DFT results

* Ta6NbCo6 (10-11) surface in R-3m, 4.2 Å thick film: HSEsol calculated band-gap energy 0.00 eV
* SnS2 in Fd-3m: r²SCAN longitudinal wave velocity of the polycrystalline aggregate 4.458 km s⁻¹, polycrystalline transverse sound velocity 2.640 km s⁻¹, Debye temperature Θ_D from the average sound velocity 303.4 K
* Pt3Al in I4/mcm, substitutional W impurity at the Al site (W_Al), on 1 of 8 sublattice sites: r²SCAN+SOC DOS near E_F (about ±0.4 eV) 0.465 states/eV per atom
* Hf2FeCu (110) surface in P4/mmm, 6.6 Å thick film: HSE calculated band-gap energy 0.00 eV
* TiNb2WAl12 in Cmm2, neutral C interstitial (C_i), supercell of 48 atoms: HSE DOS near E_F (about ±0.4 eV) 0.143 states/eV per atom
* Ba2AuZn3 in Fmmm, substitutional Cu impurity at the Au site (Cu_Au), on 1 of 4 sublattice sites: vdW-DF-cx (remark: doubtful: it relaxed to a cell whose proportions differ from the given one's by over 8%) DOS near E_F (about ±0.4 eV) 0.627 states/eV per atom
* CaIrGaAl in R3m, neutral missing Al atom (v_Al), supercell of 52 atoms: AM05 DOS near E_F (about ±0.4 eV) 0.438 states/eV per atom
* Y6NiI10 in P-1: HSE calculated largest spacing between adjacent energy levels near the Fermi level 0.994 eV, calculated energy separation between the highest filled and lowest empty states 0.994 eV
* MgV4S8 in F-43m: r²SCAN formation energy -1.23 eV atom⁻¹
* Ca4Ag16Bi3Sb in P-43m: r²SCAN cell volume per atom 21.3 A^3/atom
* MnGaGe (100) surface in I4/mmm, 7.8 Å thick film: HSE12s DOS near E_F (about ±0.2 eV) 0.275 states/eV per atom, largest on-site spin moment 4.454 μ_B
* BaPtPdAl2 in Cmme: N12 DOS near E_F (about ±0.4 eV) 0.586 states/eV per atom
* Ti3CN2 in P4/nmm, (100) surface, 6.0 Å film: HSE (remark: doubtful: it includes the strain energy of another functional's geometry) surface formation energy 3.34 J/m^2
* MgY2GeO6 in R-3, neutral missing Mg atom (v_Mg), 40-atom supercell, elemental reference states: LDA (remark: doubtful: it includes the strain energy of another functional's geometry) E_f 8.99 eV
* Ba2SrRuO6 in R-3: HSE (remark: not the ground state) DOS near E_F (about ±0.4 eV) 0.015 states/eV per atom, largest on-site spin moment 1.208 μ_B
* GaBAs2 (11-20) surface in P3m1, 7.3 Å thick film: PBEsol+D3(BJ) (remark: doubtful: it includes the strain energy of another functional's geometry) surface formation energy 0.81 J/m^2
* CuAl3 in R-3m, substitutional Hg impurity at the Al site (Hg_Al) (site 1 of 4), on 1 of 24 sublattice sites: r²SCAN+SOC (remark: doubtful: it includes the strain energy of another functional's geometry) substitution energy E_sub 0.69 eV
* La6RhSn2 in P31m, neutral H interstitial (H_i), supercell of 27 atoms: r²SCAN maximum atomic displacement in the host lattice 1.123 angstrom
* cubic perovskite CsCdBr3 in Pm-3m: GGA-PBEsol cell volume per atom 32.9 A^3/atom; vs experiment: volume 30.28 Å³/atom (diffraction)
* Co2B (dicobalt boride) in I4/mcm: GGA-PBEsol DOS near E_F (about ±0.4 eV) 1.058 states/eV per atom, spin polarisation near the Fermi level -47.58 %, largest on-site spin moment 0.961 μ_B; vs experiment: ordered moment 0.764 μB (for Co, saturation magnetization)
* Pt5Al (110) surface in P4/mmm, 9.8 Å thick film: GGA-PBEsol vacuum work function 5.41 eV
* Ce2Si7 (110) surface in Cmmm, 22.8 Å thick film: HSE vacuum work function 4.31 eV
* Nb4W3, (0001) film, about 13 Å thick ({111} on the underlying cubic axes), with Cr for the outermost W: r²SCAN vacuum work function 4.20 eV
* Sc3CoIn3Ge2 (10-10) surface in P-62m, 18.2 Å thick film: optPBE-vdW DOS near E_F (about ±0.2 eV) 0.417 states/eV per atom
* GdCrO3 (gadolinium chromite) in Pnma, (001)-oriented surface, 10.5 Å thick film: HSE (remark: not the ground state) calculated band-gap energy 3.17 eV; vs experiment: GdCrO3 (Pnma): optical gap 3.21 eV (from a Tauc plot for a direct gap, at an unstated temperature, by diffuse reflectance, on a powder)
* K2AuBr4 in P4/mmm, substitutional Ca impurity at the K site (Ca_K), on 1 of 8 sublattice sites: optPBE-vdW DOS near E_F (about ±0.4 eV) 0.277 states/eV per atom
* VMo2 (001) surface in C2/m, 4.4 Å thick film: LDA (remark: doubtful: it includes the strain energy of another functional's geometry) surface formation energy 3.28 J/m^2
* Co2V2O7 (cobalt pyrovanadate) in C2/m, (010)-oriented surface, 8.5 Å thick film: HSE calculated band-gap energy 3.38 eV
* Rb4KI5 in I4/mmm, (110) surface, 14.5 Å film: HSE calculated min. direct gap 4.820 eV
* Te (tellurium) in P212121: r²SCAN a 7.589 angstrom, length of lattice vector b 8.581 angstrom, length of lattice vector c 9.659 angstrom
* ordered Sn0.375Ge0.625 in Cm, neutral missing Ge atom (v_Ge) (site 2 of 5), supercell of 32 atoms: WC DOS near E_F (about ±0.4 eV) 0.194 states/eV per atom
* Ta8NiB6 in Amm2, dopants close together: r²SCAN+SOC (remark: doubtful: it includes the strain energy of another functional's geometry) pair interaction energy (negative = attractive) -0.586 eV